{"compound": "olivine-type Tm2ZnS4", "method": "HSE06", "length of lattice vector a [Å]": 13.330, "b [Å]": 7.762, "c-axis lattice parameter [Å]": 6.275, "experimental value": "a = 13.308, b = 7.769, c = 6.285 Å (diffraction, on the paper's own axes)"}